Experiment gives C18Br6 (Fdd2) at ambient pressure a volume of 19.28 Å³/atom (150 K, diffraction). vdW-DF2 predicts that C₁₈Br₆ in Fdd2, no. 43 (pressurized to 1.5 GPa) has a V/N of 18.7 Å³/atom.
rVV10 gives chlorothiazide form I (C₇H₆ClN₃O₄S₂) (+1.5% (001) biaxial strain) (remark: doubtful: two programs disagree under rVV10) an average electron effective mass of 4.40 m_0.
PET-OMat-S (machine-learned potential) predicts that MoTiGaC in P3̄m1, no. 164 has a compression modulus of 158 GPa.
PBEsol predicts that In₄Al₃P₆As in R3m, no. 160 has an enthalpy of formation of -0.33 eV atom⁻¹.
r²SCAN gives Ta₂W₅ in C2/m, no. 12 a shortest bond length from Ta to its first coordination sphere of 2.762 Å and a first-shell Ta bond distance (max.) of 3.206 Å.
MACE-MPA-0 (machine-learned potential) gives Ru₈Si in I4/mmm, no. 139 (remark: without LO-TO splitting) a highest Γ-point phonon frequency of 217 cm^-1.
PBEsol predicts that CaMn2NP in Cmcm has a V/N of 12.4 Å³/atom.
WC gives Co3Ru7 in C2/m a computed VBM–CBM gap of 0.00 eV.
HSE06 gives MgPb₄SSe₄ in I4/m, no. 87 (-1% (001) biaxial strain) a directional harmonic mean hole mass ⟨1/m_h*⟩⁻¹ of 0.207 m_0, a strain energy per atom of 2.471 meV atom⁻¹ and an average in-plane normal stress (+ tensile, − compressive) of -1.457 GPa.
MACE-MPA-0+D3(BJ) (machine-learned potential) gives Bi₄Zr₃O₁₂ in I4/mmm, no. 139 a V/N of 14.6 Å³/atom.
BEEF-vdW predicts that Co₇Pd in P6̄m2, no. 187 has a net magnetization of 1.48 μB per atom.
r²SCAN predicts that Cd₂Ge₃O₈ in C2/m, no. 12 (-2.4% [100] uniaxial strain) (remark: doubtful) has a directional harmonic mean hole mass ⟨1/m_h*⟩⁻¹ of 1.825 m_0.